Calculated properties

Within PBEsol, Ge3N4 (I-43d) (-1.2% [110] uniaxial strain) is found to have a volume per atom of 11.2 A^3/atom.

NaLaTi2O6 (Amm2) was studied in PBE (remark: doubtful: the cell isn't fully relaxed), where its volume per atom equals 12.0 A^3/atom.

Within PBE+D3(BJ), ordered W0.5Mo0.5S1.5Se0.5 (P3m1) is found to have a volume per atom of 17.9 A^3/atom.

ordered Mo0.5W0.5S2 (P-6m2) was studied in PET-OMat-S+D3(BJ) (machine-learned potential), where its volume per atom equals 17.6 A^3/atom.

Na6PBi (P-6m2) (+0.75% (0001) biaxial strain) was studied in r2SCAN, where its volume per atom equals 27.1 A^3/atom.

Within optB88-vdW, PdPbBi (I4mm) (+1.5% biaxial strain in the (001) plane) is found to have a volume per atom of 27.3 A^3/atom.

Within PBEsol, CdZnSi (Fmmm) is found to have a volume per atom of 17.6 A^3/atom.

HfOsSi (P-62m) (-1.2% uniaxial strain along [11-20]) was studied in r2SCAN, where its volume per atom equals 15.5 A^3/atom.

Sn2CdSeTe2 (P3m1) was studied in PBEsol, where its volume per atom equals 28.1 A^3/atom.

In2TeN (R-3m) was studied in r2SCAN, where its volume per atom equals 20.4 A^3/atom.

ordered PdNiSi0.5Ge1.5 (Pm) was studied in PET-OMat-S (machine-learned potential), where its volume per atom equals 14.8 A^3/atom.

Within r2SCAN+rVV10, GaAsP2Te6 (R3) is found to have a volume per atom of 30.3 A^3/atom.

Within PET-OMAD-S (machine-learned potential), Pb2SiSe4 (P21/c) (-1.5% biaxial strain in the (001) plane) is found to have a volume per atom of 27.3 A^3/atom. Experimentally, unstrained Pb2SiSe4 (P21/c) has a volume of 27.97 Å³/atom (diffraction).

Within MACE-MPA-0 (machine-learned potential), coesite (SiO2) (C2/c) (-1.5% biaxial strain in the (001) plane) is found to have a volume per atom of 11.6 A^3/atom. Measurements on unstrained SiO2 (C2/c) find a volume of 11.39 Å³/atom (diffraction).

alpha-SnO (-0.8% (001) biaxial strain) was studied in PBE+D3(BJ), where its volume per atom equals 17.3 A^3/atom. Experimentally, unstrained SnO (P4/nmm) has a volume of 17.48 Å³/atom (diffraction).

M'-type TaYO4 (+1.2% (010) biaxial strain) was studied in PET-OMAD-S (machine-learned potential), where its volume per atom equals 12.3 A^3/atom. Measurements on unstrained TaYO4 (P2/c) find a volume of 12.25 Å³/atom (diffraction).

Within PET-OMat-S+D3(BJ) (machine-learned potential), B2NP (P-6m2) (at 4 GPa) is found to have a volume per atom of 11.8 A^3/atom.

Within Stillinger-Weber (force field), Zn5CdS3Se3 (P3m1) is found to have a volume per atom of 22.2 A^3/atom.

Within PBEsol, VTaCaO6 (F-43m) is found to have a volume per atom of 12.2 A^3/atom.

Within PBEsol, CoTiSi (P-62m) (-0.75% [0001] uniaxial strain) is found to have a volume per atom of 12.6 A^3/atom.

PtLi2 (P6/mmm) was studied in PBEsol, where its volume per atom equals 13.2 A^3/atom. Experiment gives PtLi2 (P6/mmm) a volume of 13.46 Å³/atom (diffraction).

ordered Sc0.5In0.5N (P4/mmm) was studied in WC, where its volume per atom equals 12.1 A^3/atom.

CdSnO3 (C2/m) (+1.6% biaxial strain in the (100) plane) was studied in MACE-MPA-0 (machine-learned potential), where its volume per atom equals 14.4 A^3/atom.

elpasolite Cs2NaYBr6 (Fm-3m) was studied in PBE+SOC, where its volume per atom equals 38.0 A^3/atom. In the lab, Cs2NaYBr6 (Fm-3m) shows a volume of 36.12 Å³/atom (diffraction).

Within PBE, ordered In0.5Ga0.5Sb0.5As0.5 (R3m) is found to have a volume per atom of 29.9 A^3/atom.

ordered InP0.5Sb0.5 (P-4m2) (P-4m2 atomic arrangement with 67% mixed pairs) was studied in PET-OMAD-S (machine-learned potential), where its volume per atom equals 29.7 A^3/atom.

Within PET-OMat-S+D3(BJ) (machine-learned potential), BiSbS3 (Cm) is found to have a volume per atom of 24.8 A^3/atom.

ordered Ta0.5Nb0.5N (C2/m) was studied in r2SCAN, where its volume per atom equals 10.8 A^3/atom.

Within GFN1-xTB (tight binding), WSSe (R3m) (+1.5% biaxial strain in the (0001) plane) is found to have a volume per atom of 18.0 A^3/atom.

ordered NbS0.5SeTe0.5 (P3m1) (P3m1 atomic arrangement with 19% mixed pairs) was studied in rev-vdW-DF2, where its volume per atom equals 22.5 A^3/atom.

Within PBE, AlScSi2O7 (C2) (+1.5% (100) biaxial strain) is found to have a volume per atom of 10.9 A^3/atom.

Within PBEsol, ordered InP0.2As0.8 (R3m) is found to have a volume per atom of 27.7 A^3/atom.